DFT results

| Crystal | Space group | Theory | Result | lab value |
|---|---|---|---|---|
| ordered In0.4Al0.6As | R-3m | MACE-MPA-0 (machine-learned potential) | elastic stiffness c44 36.48 GPa; ν_H 0.314; isotropic aggregate V_P 4.537 km/s; polycrystalline transverse sound velocity 2.365 km/s; Debye characteristic temperature from elastic data 288.2 K | - |
| ZrRuTe | F-43m | PBEsol | elastic stiffness c44 64.25 GPa; ν_H 0.313; isotropic aggregate V_P 5.290 km/s; polycrystalline transverse sound velocity 2.761 km/s; Debye characteristic temperature from elastic data 337.2 K | - |
| MgAs2O6 | P-31m | PET-OMAD-S (machine-learned potential) | elastic stiffness c44 58.84 GPa; ν_H 0.254; isotropic aggregate V_P 7.127 km/s; polycrystalline transverse sound velocity 4.093 km/s; Debye characteristic temperature from elastic data 622.8 K | - |
| o-MAX TiMo2AlC2 | - | PET-OMAD-S (machine-learned potential) | elastic stiffness c44 152.9 GPa; ν_H 0.246; isotropic aggregate V_P 7.472 km/s; polycrystalline transverse sound velocity 4.335 km/s; Debye characteristic temperature from elastic data 627.8 K | - |
| RuAl2 | I4/mmm | r2SCAN | elastic stiffness c44 183.8 GPa; ν_H 0.202; isotropic aggregate V_P 7.668 km/s; polycrystalline transverse sound velocity 4.685 km/s; Debye characteristic temperature from elastic data 643.6 K | RuAl2 (orthorhombic TiSi2 type, Fddd): Debye temperature 520 K (ceramic, from elastic constants, ultrasonic pulse echo) |
| Zn2SCl2 | P-3m1 | PET-OMat-S+D3(BJ) (machine-learned potential) | elastic stiffness c44 11.53 GPa; ν_H 0.274 | - |
| InAl2NAs2 | P3m1 | PET-OMAD-S (machine-learned potential) | elastic stiffness c44 28.54 GPa; ν_H 0.304; empirically estimated Vickers hardness 5.401 GPa; isotropic aggregate V_P 5.263 km/s; polycrystalline transverse sound velocity 2.794 km/s; Debye characteristic temperature from elastic data 341.9 K | - |
| KCaSb | P63/mmc | PET-OMAD-S (machine-learned potential) | elastic stiffness c44 23.91 GPa; ν_H 0.212; isotropic aggregate V_P 3.958 km/s; polycrystalline transverse sound velocity 2.392 km/s; Debye characteristic temperature from elastic data 251.4 K | - |
| GaAl4As2Bi3 | I-4m2 | PBEsol | elastic stiffness c44 31.61 GPa; ν_H 0.284; isotropic aggregate V_P 3.895 km/s; polycrystalline transverse sound velocity 2.140 km/s; Debye characteristic temperature from elastic data 233.7 K | - |
| LaPtAuIn | R3m | SevenNet-l3i5 (machine-learned potential) | elastic stiffness c44 22.30 GPa; ν_H 0.367; isotropic aggregate V_P 2.981 km/s; polycrystalline transverse sound velocity 1.366 km/s; Debye characteristic temperature from elastic data 159.6 K | - |
| CuZn2AlTe4 | I-42m | MACE-MPA-0 (machine-learned potential) | elastic stiffness c44 29.03 GPa; ν_H 0.302; isotropic aggregate V_P 3.757 km/s; polycrystalline transverse sound velocity 2.002 km/s; Debye characteristic temperature from elastic data 216.5 K | - |
| AgMg2AlSe4 | I-42m | PET-OMAD-S (machine-learned potential) | elastic stiffness c44 20.31 GPa; ν_H 0.359; isotropic aggregate V_P 4.203 km/s; polycrystalline transverse sound velocity 1.969 km/s; Debye characteristic temperature from elastic data 225.4 K | - |
| SrHN | I4mm | PET-OMAD-S+D3(BJ) (machine-learned potential) | elastic stiffness c44 10.81 GPa; ν_H 0.301 | - |
| KLiSe | P-6m2 | PET-MAD-S 1.6+D3(BJ) (machine-learned potential) | elastic stiffness c44 13.82 GPa; ν_H 0.207; isotropic aggregate V_P 4.279 km/s; polycrystalline transverse sound velocity 2.601 km/s; Debye characteristic temperature from elastic data 291.6 K | - |
| ZrCu2Ga | P63/mmc | MACE-MPA-0 (machine-learned potential) | elastic stiffness c44 57.52 GPa; ν_H 0.320; isotropic aggregate V_P 5.125 km/s; polycrystalline transverse sound velocity 2.637 km/s; Debye characteristic temperature from elastic data 352.2 K | - |
| TiMoNi | I4mm | SevenNet-0 (machine-learned potential) | elastic stiffness c44 24.51 GPa; ν_H 0.464; isotropic aggregate V_P 4.852 km/s; polycrystalline transverse sound velocity 1.256 km/s; Debye characteristic temperature from elastic data 176.3 K | - |
| Sc2NiAg | P4/mmm | PET-OMat-S (machine-learned potential) | elastic stiffness c44 42.33 GPa; ν_H 0.325; isotropic aggregate V_P 4.786 km/s; polycrystalline transverse sound velocity 2.439 km/s; Debye characteristic temperature from elastic data 310.1 K | - |
| AgCuZnSiTe4 | I-4 | PET-MAD-S 1.6 (machine-learned potential) | elastic stiffness c44 27.83 GPa; ν_H 0.325; isotropic aggregate V_P 3.657 km/s; polycrystalline transverse sound velocity 1.861 km/s; Debye characteristic temperature from elastic data 203.8 K | - |
| Ti3S | R-3c | MACE-MPA-0 (machine-learned potential) | elastic stiffness c44 23.36 GPa; ν_H 0.377; isotropic aggregate V_P 6.058 km/s; polycrystalline transverse sound velocity 2.693 km/s; Debye characteristic temperature from elastic data 353.4 K | - |
| AgLi2AsS4 | I-42m | PET-OMAD-S (machine-learned potential) | elastic stiffness c44 14.15 GPa; ν_H 0.360; isotropic aggregate V_P 4.128 km/s; polycrystalline transverse sound velocity 1.933 km/s; Debye characteristic temperature from elastic data 237.4 K | - |
| AgCu5 | P4/mmm | EAM (force field) | elastic stiffness c44 70.36 GPa; ν_H 0.348; isotropic aggregate V_P 4.726 km/s; polycrystalline transverse sound velocity 2.282 km/s; Debye characteristic temperature from elastic data 326.7 K | - |
| MgLaNO | P4/mmm | vdW-DF3-opt1 | elastic stiffness c44 82.96 GPa; ν_H 0.259; isotropic aggregate V_P 6.498 km/s; polycrystalline transverse sound velocity 3.708 km/s; Debye characteristic temperature from elastic data 495.1 K | - |
| ZrRu3Si2 | P6/mmm | PET-OMat-S (machine-learned potential) | elastic stiffness c44 106.2 GPa; ν_H 0.304; isotropic aggregate V_P 6.329 km/s; polycrystalline transverse sound velocity 3.359 km/s; Debye characteristic temperature from elastic data 447.9 K | - |
| ZrInGa2 | I-4m2 | MACE-MPA-0 (machine-learned potential) | elastic stiffness c44 50.48 GPa; ν_H 0.249; isotropic aggregate V_P 4.729 km/s; polycrystalline transverse sound velocity 2.735 km/s; Debye characteristic temperature from elastic data 337.3 K | - |
| ordered Mg0.2Cd0.8Te | I-4m2 | PET-OMAD-S (machine-learned potential) | elastic stiffness c44 17.54 GPa; ν_H 0.356; isotropic aggregate V_P 3.214 km/s; polycrystalline transverse sound velocity 1.521 km/s; Debye characteristic temperature from elastic data 157.1 K | - |
| RbCsZn2As2 | P-3m1 | SevenNet-l3i5 (machine-learned potential) | elastic stiffness c44 8.94 GPa; ν_H 0.231; isotropic aggregate V_P 3.083 km/s; polycrystalline transverse sound velocity 1.825 km/s; Debye characteristic temperature from elastic data 191.5 K | - |
| W2GaC | P63/mmc | PET-OMat-S (machine-learned potential) | elastic stiffness c44 104.2 GPa; ν_H 0.323; isotropic aggregate V_P 4.697 km/s; polycrystalline transverse sound velocity 2.402 km/s; Debye characteristic temperature from elastic data 335.5 K | - |
| MgPtSi | F-43m | LDA | elastic stiffness c44 28.80 GPa; ν_H 0.386; isotropic aggregate V_P 4.541 km/s; polycrystalline transverse sound velocity 1.960 km/s; Debye characteristic temperature from elastic data 256.3 K | - |
| Mo2BSi | P63/mmc | PET-OMat-S (machine-learned potential) | elastic stiffness c44 194.5 GPa; ν_H 0.252; isotropic aggregate V_P 7.373 km/s; polycrystalline transverse sound velocity 4.246 km/s; Debye characteristic temperature from elastic data 594.6 K | - |
| AuPd2In | I4/mmm | PET-OMAD-S (machine-learned potential) | elastic stiffness c44 70.99 GPa; ν_H 0.370; isotropic aggregate V_P 4.002 km/s; polycrystalline transverse sound velocity 1.818 km/s; Debye characteristic temperature from elastic data 241.0 K | - |
| MoPt2Ag | P4/mmm | MACE-MPA-0 (machine-learned potential) | elastic stiffness c44 65.66 GPa; ν_H 0.328; isotropic aggregate V_P 4.164 km/s; polycrystalline transverse sound velocity 2.106 km/s; Debye characteristic temperature from elastic data 278.3 K | - |
| AuAlSiSe4 | I-4 | PET-OMat-S (machine-learned potential) | elastic stiffness c44 26.30 GPa; ν_H 0.291; isotropic aggregate V_P 3.277 km/s; polycrystalline transverse sound velocity 1.779 km/s; Debye characteristic temperature from elastic data 202.2 K | - |